{"compound": "Co₄Ni₃PtB₄", "space_group": "Amm2", "method": "PBE", "remark": "doubtful: it includes the strain energy of another functional's geometry", "energy of mixing from CoNiB and CoPtB in the Fmmm structure [meV/atom]": -13.13}
{"compound": "VPtNi (0 1 0)", "space_group": "Imm2", "system": "3.7 Å slab", "method": "RPBE", "density of states within about 0.2 eV of the Fermi level [states/eV per atom]": 2.093}
{"compound": "GeO₂", "space_group": "C2", "system": "Ga-for-Ge substitution (site 2 of 3), 1/8 substitution", "method": "PBE", "net spin moment of the cell [μB]": 1, "largest spin moment on one atom [μB]": 0.162}
{"compound": "Rb₃KSe₂Br₁₂", "space_group": "P4̄m2", "method": "PBEsol+D3(BJ)", "remark": "doubtful", "hole mass (harmonic mean over directions) [m_e]": 1.221}
{"compound": "MoPt2-type VPt₂", "space_group": "Immm", "measured": "volume = 14.39 Å³/atom (diffraction)", "method": "rev-vdW-DF2", "volume [Å³/atom]": 15}
{"compound": "C", "space_group": "Fd-3m", "system": "(111) surface, 10.3 Å film, hydrogen-capped", "method": "PBE0@PBE", "ionization energy [eV]": 4.5}
{"compound": "RbReO4", "space_group": "C2/c", "system": "Tc substituting for Re, 1 in 4", "method": "PBEsol", "remark": "doubtful", "substitution energy [eV]": 0.3}
{"compound": "L10 NiFe (1 0 1)", "space_group": "P4/mmm", "system": "6.1 Å slab", "method": "PBE", "net moment [μB/atom]": 1.7}